formula & space group & system & functional & remark & result & experiment \\
\hline
RhV$_4$ & I4/m & constrained to the Ta$_4$Rh lattice & r2SCAN & without LO-TO splitting & highest-frequency Γ mode without LO–TO splitting 200 cm-1 & - \\
LiInSe2 & I-42d & on the lattice of LiGaSe2 & evGW0@r2SCAN & - & calculated minimum direct energy gap 3.309 eV & unstrained LiInSe2 (Pna21): band gap = 2.83 eV (298 K) \\
α-aluminium trifluoride & - & - & PBEsol & - & V/N 11 Å3/atom & volume = 10.90 Å³/atom (diffraction) \\
germanium carbide & P-6m2 & (0001) in-plane biaxial strain of -3%, no out-of-plane cell relaxation & PBEsol & without LO-TO splitting & highest-frequency Γ mode without LO–TO splitting 977 cm-1 & - \\
AlLa2 & C2/c & - & PBEsol & - & average DOS within approximately ±0.2 eV of the Fermi level 1.182 states/eV per atom; orientationally averaged unscreened plasma frequency 3.552 eV; ⟨ρλ⟩ (orientational average) 14.48 10⁻¹⁶ Ω m² & - \\
dicalcium nitride hydride & P-3m1 & - & GW (G₀W₀@r2SCAN) & - & calculated minimum direct energy gap 2.761 eV & - \\
BaO$_6$SrTaTl & F-43m & - & r2SCAN & - & formation energy per atom -2.6 eV atom⁻¹ & - \\
PbSe$_3$SrTeZn$_2$ & Pm & - & HSE06 & - & lowest zone-center optical phonon frequency (negative if imaginary) 37.60 cm-1 & - \\
zinc metasilicate & Ibam & - & SevenNet-0 (machine-learned potential) & - & V/N 14 Å3/atom & ZnSiO3 (C2/c): volume = 11.05 Å³/atom (diffraction) \\
WC-type NbN & P-6m2 & - & PBEsol & - & incompressibility 339 GPa & NbN (hexagonal epsilon-NbN, P63/mmc): bulk modulus = 373.3 GPa (ceramic, 300 K, ultrasonic interferometry) \\
MgCdZn2O4 & I-42m & - & SevenNet-l3i5 (machine-learned potential) & - & single-crystal elastic constant C44 52.75 GPa; Voigt-Reuss-Hill Poisson ratio ν$_{VRH}$ 0.368; isotropic aggregate V$_P$ 5.580 km s⁻¹; transverse acoustic velocity v$_T$ in polycrystalline form 2.551 km s⁻¹; Debye temperature from elastic constants 360.5 K & - \\
GeIrRu$_3$Si$_3$ & R3 & - & PET-OMat-S (machine-learned potential) & - & lowest zone-center optical phonon frequency (negative if imaginary) 103.5 cm-1 & - \\
SrNiZnGe2 & I4mm & - & BEEF-vdW & - & formation energy per atom -0.4 eV atom⁻¹ & - \\
CuPt-ordered Ga$_{0.5}$Al$_{0.5}$As & R3m & under 1 GPa & PET-OMAD-S (machine-learned potential) & - & V/N 22 Å3/atom & - \\
N$_2$TaY & R-3m & - & PET-OMAD-S (machine-learned potential) & - & V/N 12 Å3/atom & - \\
orthorhombic barium silicide & - & uniaxially strained by +1% along [001] & r2SCAN & - & strain energy E$_s$ 0.448 meV per atom; uniaxial normal stress (compression negative) 0.480 GPa & - \\
BeS$_2$Zn & P-4m2 & - & rSCAN & - & formation energy per atom -1.1 eV atom⁻¹ & - \\
ordered In$_{0.2}$Al$_{0.8}$Sb & I-4 & - & HSE06 & - & V/N 30 Å3/atom & - \\
CGaLa$_2$Ni & P4/mmm & - & HSE06 & - & formation energy per atom -0.3 eV atom⁻¹ & - \\
GaGe$_2$InSr$_2$Zn$_4$ & Amm2 & - & r2SCAN & - & lowest zone-center optical phonon frequency (negative if imaginary) 58.92 cm-1 & - \\
LuSc3S3O4 & Amm2 & - & PBEsol & doubtful: two programs disagree under PBEsol & electron band mass 0.33 m₀ & - \\
CuPt$_3$ & P4/mmm & - & HISS & - & V/N 14 Å3/atom & - \\
palladium & - & (110)-plane biaxial strain: -0.8% & PBEsol & - & total EPC strength λ 0.330; electron mean free path at 300 K 7.844 nm & - \\
ordered SnSe$_{0.8}$Te$_{0.2}$ & Immm & - & r2SCAN & without LO-TO splitting & highest-frequency Γ mode without LO–TO splitting 147 cm-1 & - \\
Mo$_2$ReTe$_8$Ti & Pmm2 & - & r2SCAN+rVV10 & - & average DOS within approximately ±0.4 eV of the Fermi level 0.471 states/eV per atom; spin polarisation in the vicinity of the Fermi level 9.66 %; highest spin moment of any atom 0.475 μ_B & - \\
Hf$_2$PtV$_3$ & R-3m & uniaxially strained by +0.75% along [0001] & HSEsol+SOC & - & V/N 16 Å3/atom & - \\
Pb3SiGe4 & Pmm2 & - & r2SCAN & - & average DOS within approximately ±0.4 eV of the Fermi level 0.183 states/eV per atom; frequency of the highest optical mode at Γ in the computed cell 339.2 cm-1; enthalpy of mixing ΔH$_{mix}$ from the Pmm2 end members Pb$_3$Ge$_5$ and Pb$_3$Si$_5$ 3.185 meV per atom & - \\
InAl4N2P3 & R3m & - & PBEsol & - & unit cell dimension a 3.639 Å; c-axis lattice parameter 44.89 Å; ρ 3.325 g cm⁻³; mean nearest-neighbour distance 2.109 Å & - \\
Ag$_3$Ba$_2$LiY$_2$ & I4mm & - & r2SCAN+SOC & - & V/N 29 Å3/atom & - \\
Ga$_6$InN$_7$ & R3m & - & r2SCAN & - & ρ 6.268 g cm⁻³; mean nearest-neighbour distance 1.952 Å; unit cell dimension a 3.227 Å; c-axis lattice parameter 55.65 Å; mean N-site bond distance (CN = 4) 1.981 Å & - \\
AlCu$_4$Mg & F-43m & - & PBEsol & - & incompressibility 124 GPa & - \\
In4N2PSb & P3m1 & -1% biaxial strain in the (0001) plane & r2SCAN+D3(BJ)-ATM & - & average in-plane stress (tensile positive) -1.075 GPa & - \\